Calculated properties

Tl3AsSe3 (R3m) / r2SCAN+rVV10 / mean atomic volume: 29 Å3/atom [experiment: volume 28.50 Å³/atom (diffraction)]
NbBeB (P6_3/mmc) / r2SCAN / mean atomic volume: 10 Å3/atom
Na2Sn2O3 (R32) / HSE06 / mean atomic volume: 18 Å3/atom
LiInS2 (Pmc2_1) / PBEsol / mean atomic volume: 22 Å3/atom [experiment: LiInS2 (Pna21): volume 22.43 Å³/atom (diffraction)]
Dy2AlSi2 (Immm) / r2SCAN / mean atomic volume: 20 Å3/atom
MgGa2As2S4 (P-3m1) / optB86b-vdW / mean atomic volume: 22 Å3/atom
Ga2GeTe (P-4m2) / r2SCAN / mean atomic volume: 26 Å3/atom
CsSb4F13 (C2) / r2SCAN / mean atomic volume: 18 Å3/atom [experiment: CsSb4F13 (I4/m): volume 17.51 Å³/atom (diffraction)]
Li3AlF6 (R-3m) / r2SCAN+rVV10 / mean atomic volume: 12 Å3/atom
GaAlF6 (Imma) / r2SCAN+rVV10 / mean atomic volume: 15 Å3/atom
Li2SiF6 (R3) / r2SCAN / mean atomic volume: 10 Å3/atom
PtGaAl (F-43m) / PBE / mean atomic volume: 18 Å3/atom
NaTiO(AsO4) (Cc) / PBEsol / mean atomic volume: 12 Å3/atom
Pd3Sn2Se2 (R-3m) / PBEsol / mean atomic volume: 20 Å3/atom
GaSeCl (Pnnm) / r2SCAN+rVV10 / mean atomic volume: 25 Å3/atom
ThSb2O2(BO3)2 (R-3m) / r2SCAN+rVV10 / mean atomic volume: 12 Å3/atom